Computed values

- elpasolite Cs2KAlF6 (Fm-3m): DFT (PBEsol) (remark: without LO-TO splitting) highest optical phonon frequency at Γ 548 cm-1
- CsCl-type KH (Pm$\bar{3}$m, no. 221), +2.4% (001) biaxial strain: r²SCAN+D4 (remark: without LO-TO splitting) highest optical phonon frequency at Γ 410 cm-1
- AgCd2InS4 (I-42m), -3% biaxial strain in the (001) plane: PET-OMat-S (machine-learned potential) (remark: without LO-TO splitting) highest optical phonon frequency at Γ 300 cm-1
- FeMn$_{3}$Sc$_{2}$ (R$\bar{3}$m, no. 166): SevenNet-0 (machine-learned potential) (remark: without LO-TO splitting) highest optical phonon frequency at Γ 302 cm-1
- Hg$_{2}$ZnCdSTe$_{3}$ (Amm2, no. 38): DFT (PBEsol) (remark: without LO-TO splitting) highest optical phonon frequency at Γ 231 cm-1
- B$_{2}$NP (P3m1, no. 156), at p = 8 GPa: DFT (PBEsol) (remark: without LO-TO splitting) highest optical phonon frequency at Γ 990 cm-1
- ZnV2O6 (C2), +0.75% biaxial strain in the (100) plane: DFT (PBEsol) (remark: without LO-TO splitting) highest optical phonon frequency at Γ 989 cm-1 [experiment: unstrained ZnV2O6 (C2/m): highest zone-centre phonon 914 cm⁻¹ (powder, Raman)]
- RbKPdBr4 (Pmmm), at 3 GPa: PET-MAD-S 1.6 (machine-learned potential) (remark: without LO-TO splitting) highest optical phonon frequency at Γ 257 cm-1
- CdAs$_{2}$ (I4$_{1}$22, no. 98), -4.5% (110) biaxial strain, out-of-plane dimension fixed: HSE06 hybrid DFT (remark: without LO-TO splitting) highest optical phonon frequency at Γ 281 cm-1
- MgCdZn2S4 (P-42m), -1% biaxial strain in the (001) plane: PET-OMAD-S (machine-learned potential) (remark: without LO-TO splitting) highest optical phonon frequency at Γ 362 cm-1
- RhNbGe (F$\bar{4}$3m, no. 216): r2SCAN meta-GGA (remark: without LO-TO splitting) highest optical phonon frequency at Γ 244 cm-1
- Cr$_{2}$LaSi$_{2}$C (P4/mmm, no. 123), under uniaxial strain of -1% in the [001] direction: HSE06 hybrid DFT (remark: without LO-TO splitting) highest optical phonon frequency at Γ 496 cm-1